Volume, by material and method

RbReO3S (P21/c): expt.: 21.66 Å³/atom (diffraction) | calculated: r²SCAN 21.85 Å³/atom
monoclinic KNH2: expt.: 13.86 Å³/atom (diffraction) | calculated: MACE-MPA-0+D3(BJ) (machine-learned potential) 13.11 Å³/atom; r²SCAN 13.08 Å³/atom; GGA-PBE 13.96 Å³/atom
half-Heusler GdAuPb: expt.: 25.91 Å³/atom (diffraction) | calculated: r²SCAN 26.67 Å³/atom; GGA-PBE 27.46 Å³/atom
trigonal Tl2MoO4: expt.: 19.68 Å³/atom (350 K, diffraction) | calculated: r2SCAN+rVV10 19 Å³/atom; r²SCAN 19.76 Å³/atom
KVOF4 (P21/c): expt.: 14.67 Å³/atom (diffraction) | calculated: r2SCAN+rVV10 13.77 Å³/atom; r²SCAN 14.38 Å³/atom
Li2Ca2Ta3O10 (I4/mmm): expt.: 11.85 Å³/atom (diffraction) | calculated: r²SCAN 12 Å³/atom
theta-Ni2Si: expt.: 10.51 Å³/atom (diffraction); 10.22 Å³/atom (diffraction) | calculated: GGA-PBEsol 10.62 Å³/atom; LDA 10.36 Å³/atom; HSE 10.62 Å³/atom; r²SCAN 10.65 Å³/atom; GGA-PBE 11.03 Å³/atom
LiAlS3O6Cl4 (Pnma): expt.: 21.41 Å³/atom (diffraction) | calculated: r2SCAN+rVV10 19.7 Å³/atom
W2Co21B6 (Fm-3m): expt.: 9.97 Å³/atom (diffraction) | calculated: r²SCAN 9.71 Å³/atom; GGA-PBE 9.82 Å³/atom
O'3-NaNiO2 (C2/m): expt.: 9.98 Å³/atom (diffraction) | calculated: r2SCAN+rVV10 9.66 Å³/atom; GGA-PBEsol 9.783 Å³/atom; LDA 9.279 Å³/atom; HSE 9.79 Å³/atom; PBE0 9.78 Å³/atom
BiTa7O19 (P-6c2): expt.: 12.43 Å³/atom (diffraction) | calculated: r2SCAN+rVV10 12.38 Å³/atom; r²SCAN 12.47 Å³/atom; HSE 12.41 Å³/atom; r2SCANh 12.38 Å³/atom
C18H18CoN4O6 (P-1): expt.: 9.68 Å³/atom (150 K, diffraction) | calculated: r2SCAN+rVV10 9.31 Å³/atom
CaZrO3 (Pnma): expt.: 12.87 Å³/atom (diffraction) | calculated: r²SCAN 12.04 Å³/atom; MACE-MPA-0 (machine-learned potential) 13.36 Å³/atom; LDA 12.42 Å³/atom; PET-OMat-S (machine-learned potential) 14.16 Å³/atom; GGA-PBEsol 13.67 Å³/atom
Li2SrCrN3 (Pbca): expt.: 12.65 Å³/atom (diffraction) | calculated: r²SCAN 12.45 Å³/atom
orthorhombic Ca3AsN: expt.: 21.54 Å³/atom (diffraction); 21.59 Å³/atom (diffraction); 21.45 Å³/atom (diffraction) | calculated: GGA-PBEsol 20.93 Å³/atom; HSE 21.41 Å³/atom; GGA-PBE 21.66 Å³/atom; r2SCAN+rVV10 21.12 Å³/atom; r²SCAN 21.33 Å³/atom
LaOI (P4/nmm): expt.: 26.12 Å³/atom (diffraction) | calculated: MACE-MPA-0+D3(BJ) (machine-learned potential) 25.35 Å³/atom; BEEF-vdW 28.74 Å³/atom; GGA-PBEsol 25.92 Å³/atom; PBE+D3(BJ) 25.65 Å³/atom; LDA 24.6 Å³/atom